Calculated properties

r2SCAN+D3(BJ) run on LaGe2TaO8 (space group I-4), Ba_La, 1 out of 4 finished: computed max. energy gap near EF = 2.935 eV, computed E_LUMO − E_HOMO = 0.000 eV
PBEsol run on NiB2O4 (space group C2/c), Br substituting for O (site 1 of 2), 6.25% Br (remark: not the ground state; doubtful) finished: computed max. energy gap near EF = 2.032 eV
HSE06 run on GdSiO (space group C2/m), neutral O_i, 24 atoms per supercell finished: computed max. energy gap near EF = 1.097 eV, computed E_LUMO − E_HOMO = 1.097 eV, M_tot per cell = 0.000 μ_B, largest local spin magnetic moment μ_spin = 6.930 μ_B
TASK run on ordered AlSb0.75P0.25 (space group P-43m), Si_Sb, 4.17% Si doping finished: computed max. energy gap near EF = 1.643 eV, computed E_LUMO − E_HOMO = 0.000 eV
HSE06 run on ScYAs2O8 (space group I-4m2) finished: computed max. energy gap near EF = 6.018 eV, computed E_LUMO − E_HOMO = 6.018 eV
HSE06 run on AlGaCu2Te4 (space group I-42m), Cd_Cu, 1 out of 8 finished: computed max. energy gap near EF = 0.903 eV, computed E_LUMO − E_HOMO = 0.000 eV [expt.: AlGaCu2Te4 (alloy, I-42d): band gap 1.45 eV (nanostructure)]
WC run on Al2In3P3As2 (space group Imm2) finished: computed max. energy gap near EF = 0.820 eV, computed E_LUMO − E_HOMO = 0.820 eV
HSE06 run on AsP3 (space group R3), neutral H_i, 36 atoms per supercell finished: computed max. energy gap near EF = 1.466 eV, computed E_LUMO − E_HOMO = 0.000 eV
optB88-vdW run on InSiTe3 (space group P-31m) finished: computed max. energy gap near EF = 0.374 eV, computed E_LUMO − E_HOMO = 0.374 eV
LDA run on Al3InPAs3 (space group P3m1), S_P (next to 3 Al and 1 In), 1 out of 6 (remark: doubtful) finished: computed max. energy gap near EF = 0.390 eV
AM05 run on TiCaF6 (space group Fm-3m), O_F, 1 out of 24 finished: computed max. energy gap near EF = 3.364 eV, computed E_LUMO − E_HOMO = 0.000 eV
LDA run on Cs2PSe5 (space group P-1), Si_P, 1 out of 4 finished: computed max. energy gap near EF = 1.384 eV, computed E_LUMO − E_HOMO = 0.000 eV